Simulation summary

hcp Ni (P63/mmc), -1.6% uniaxial strain along [1-100]; PBEsol; density of states within about 0.2 eV of the Fermi energy 1.964 states/eV per atom; degree of spin polarisation around EF -82.95 %; maximum site-projected spin moment 0.640 Bohr magnetons; elastic strain energy 2.446 meV per atom; applied uniaxial stress (σ > 0 for tension) -4.705 GPa; vs lab value: unstrained Ni (fcc, Fm-3m): ordered moment 0.6 μB (for Ni, 0 K, neutron diffraction)
Ge5SiN8 (I-4); PBE0; calculated bandgap 4.09 eV
Zn5CaO6 (P31m, no. 157); rigid-ion Morse (force field) (remark: without LO-TO splitting); ω_max(Γ) 689 cm⁻¹
Mn2PCl (P3m1, no. 156), spins alternating (0001) planes; revPBE; density of states within about 0.2 eV of the Fermi energy 0.695 states/eV per atom; avg. Fermi velocity vF 1.669 10⁵ m/s; degree of spin polarisation around EF 3.54 %; maximum site-projected spin moment 3.365 Bohr magnetons
MoTiHfS6, freestanding sheet; HSE06 (remark: doubtful: this k-mesh is coarse for a metal); WF 6.27 eV
ReNbGe2Si2 (Cm, no. 8), +0.5% biaxial strain in the (001) plane; PBEsol; a-axis length 8.762 Å; unit cell dimension b 3.268 Å; lattice constant c 6.547 Å; D_calc 9.193 g cm⁻³; ⟨dNN⟩ 2.642 Å; distance from germanium to the closest atom in its first coordination shell 2.657 Å
ordered In0.75Ga0.25Se0.625S0.375 (P3m1, no. 156), -1.5% uniaxial strain along [1-100]; PBE+D3(BJ); cell volume per atom 26.7 Å^3/atom
ordered PtGe0.5Si0.5 (P21/m, no. 11), +0.5% biaxial strain in the (001) plane; LDA; density of states within about 0.2 eV of the Fermi energy 0.251 states/eV per atom
Al2SbCl (R-3m, no. 166), on the lattice of In2SbCl; PBEsol; ⟨dNN⟩ 2.986 Å; average distance from the Al site to its 6 nearest neighbors 3.066 Å
Eu5ZrSn4O15 (R-3m); PBE+U; calculated k-mesh bandgap (can be wider than the actual bandgap, values under 0.1 eV given as 0) 0.30 eV
TiGe3 (Pm-3n, no. 223); PBE; D_calc 6.357 g cm⁻³; ⟨dNN⟩ 2.665 Å; a-axis length 5.178 Å; average distance from the Ti site to its 12 nearest neighbors 2.895 Å
InNa3 (Fm-3m, no. 225); PET-OMat-S (machine-learned potential); minimum optical phonon frequency ω_min at the Γ point (imaginary modes negative) 79.21 cm⁻¹
Al2NP (P3m1, no. 156), -1.5% biaxial strain in the (10-10) plane; PBE (remark: without LO-TO splitting); ω_max(Γ) 651 cm⁻¹
IrLaSi3 (I4mm, no. 107), -0.75% biaxial strain in the (110) plane; MACE-MPA-0 (machine-learned potential); elastic strain energy 1.503 meV per atom; average in-plane stress (σxx + σyy)/2 (tensile > 0) -1.755 GPa
rhombohedral indium monoselenide; r2SCAN+rVV10; cell volume per atom 29.4 Å^3/atom
CoBiSc2O6 (Cc, no. 9); r2SCAN; maximum site-projected spin moment 2.940 Bohr magnetons
LaYSc2O6 (P-6m2), +3% uniaxial strain along [1-100], other dimensions held; PBE; ⟨dNN⟩ 2.142 Å; distance from yttrium to the closest atom in its first coordination shell 2.344 Å; longest center-to-vertex distance in the Y coordination polyhedron 2.388 Å
silver sulfide (Cmcm, no. 63), -2.4% biaxial strain in the (100) plane; MACE-MPA-0 (machine-learned potential) (remark: doubtful: it relaxed to a cell whose proportions differ from the given one's by over 8%); cell volume per atom 22.3 Å^3/atom; vs lab value: unstrained Ag2S (P21/c): volume 18.93 Å³/atom (diffraction)
CuSe (F-43m); r2SCAN; density of states within about 0.2 eV of the Fermi energy 0.777 states/eV per atom; avg. Fermi velocity vF 5.456 10⁵ m/s
rock-salt LuS (Fm-3m); r2SCAN+rVV10; cell volume per atom 19.2 Å^3/atom; vs lab value: volume 19.21 Å³/atom (diffraction)
1T-HfSe2 (P-3m1), +3% biaxial strain in the (0001) plane; HSE06; calculated bandgap 1.03 eV; vs lab value: unstrained HfSe2 (P-3m1): band gap 1.1 eV
ZnSiO3 (Cm); HSE06; calculated minimum direct band gap 2.797 eV
cubic double perovskite cesium silver antimony iodide; PBE; me* 0.19 m₀
BaK2Si4 (Ima2, no. 46), -0.75% biaxial strain in the (001) plane; PBE; longest center-to-vertex distance in the Si coordination polyhedron 2.468 Å; εzz (z normal to the (001) plane) 0.704 %